According to r²SCAN, α-TiPd (+1.5% uniaxial strain along [010]) has a near-Fermi-level density of states (DOS, window half-width ≈ 0.2 eV) of 1.086 states/eV per atom, a ⟨vF⟩ of 3.010 10⁵ m/s, a total energy per atom referenced to zero strain of 2.384 meV/atom and a uniaxial stress σ (positive in tension) of 3.159 GPa. At the GGA-PBEsol level, a two-dimensional structure of W₄STe₇ shows a near-Fermi-level density of states (DOS, window half-width ≈ 0.2 eV) of 0.231 states/eV per atom. At the TPSS level, monoclinic TiNiGeSi in Pm (+1% uniaxial strain along [100]) shows a near-Fermi-level density of states (DOS, window half-width ≈ 0.2 eV) of 0.579 states/eV per atom. At the WC level, Co3GaN in Pm-3m shows a near-Fermi-level density of states (DOS, window half-width ≈ 0.2 eV) of 0.644 states/eV per atom, a near-EF spin polarization of -20.90 % and a max. atomic spin moment ms of 0.812 Bohr magnetons. At the SCAN level, NiMo in P4/mmm shows a near-Fermi-level density of states (DOS, window half-width ≈ 0.2 eV) of 0.959 states/eV per atom and a ⟨vF⟩ of 4.017 10⁵ m/s. According to GGA-PBE, monoclinic Ni₄Si₃Ge in Pm (-2.25% biaxial strain in the (010) plane, other dimensions held) has a near-Fermi-level density of states (DOS, window half-width ≈ 0.2 eV) of 0.268 states/eV per atom, a total energy per atom referenced to zero strain of 13.83 meV/atom and a ⟨σ∥⟩ (tension positive) of -8.060 GPa. Experimentally, FePt (P4/mmm) has an ordered moment of 2.8 μB (for Fe, by neutron diffraction, on a bulk sample). At the revPBE level, L10 FePt in P4/mmm shows a near-Fermi-level density of states (DOS, window half-width ≈ 0.2 eV) of 0.618 states/eV per atom, a ⟨vF⟩ of 5.361 10⁵ m/s, a near-EF spin polarization of -36.97 % and a max. atomic spin moment ms of 2.928 Bohr magnetons. According to LAK, Hf2N in P42/mnm has a near-Fermi-level density of states (DOS, window half-width ≈ 0.2 eV) of 0.373 states/eV per atom.